Computed values

* ordered Sn0.25Ge0.75 (P-6m2), -1% (0001) biaxial strain: B3PW91 (remark: doubtful) theoretical Eg^dir 0.338 eV
* NaYGe2O6 (P4/mmm), pressurized to 4 GPa: PBEsol cell length a 3.700 Å, unit cell dimension c 7.491 Å, mass per unit volume 5.720 g/cm^3, mean distance to the closest neighbouring atom 1.996 Å, distance from sodium to the closest atom in its first coordination shell 2.616 Å, maximum first-shell bond length around sodium 2.782 Å
* InGaSSe (P-6m2), +1% biaxial strain in the (0001) plane: r2SCAN+rVV10 theoretical Eg^dir 0.799 eV
* ordered PbHgSe1.5Te0.5 (Pm): PBE (remark: doubtful) harmonic mean of the directional hole effective masses 0.838 m_e
* rubidium aluminate (Fd-3m): PET-OMAD-S (machine-learned potential) mean atomic volume 16.3 A^3/atom [experimental value: volume = 15.47 Å³/atom (diffraction)]
* strontium zirconium niobium oxide (Sr2ZrNbO6) (P4/mmm): PET-OMat-S (machine-learned potential) second-order elastic constant C44 55.45 GPa
* ordered CdS0.75Te0.25 (P3m1), -2.4% (0001) biaxial strain: PBEsol total energy per atom referenced to zero strain 9.400 meV atom⁻¹, average in-plane normal stress (+ tensile, − compressive) -2.200 GPa
* ordered KI0.5Br0.5 (P4/mmm): RPBE mean atomic volume 46.5 A^3/atom
* intermetallic NbAl (Cmmm): revPBE theoretical band gap 0.00 eV
* chalcopyrite copper gallium selenide (I-42d), pressurized to 2 GPa: HSE06 theoretical band gap 1.28 eV [experimental value: CuGaSe2 (chalcopyrite, I-42d) at ambient pressure: band gap = 1.67 eV (direct)]
* platinum cobalt oxide (PtCoO2) (R-3m), biaxially strained by +1.5% in the (11-20) plane, cell otherwise fixed: PBEsol theoretical band gap 0.00 eV [experimental value: unstrained PtCoO2 (delafossite 3R, R-3m): band gap = 0 eV (metallic, no gap)]
* gallium aluminum phosphide (Ga2AlP3) (Cm), Cm site ordering, fraction of unlike pairs = 39%: PBE E_f -0.49 eV per atom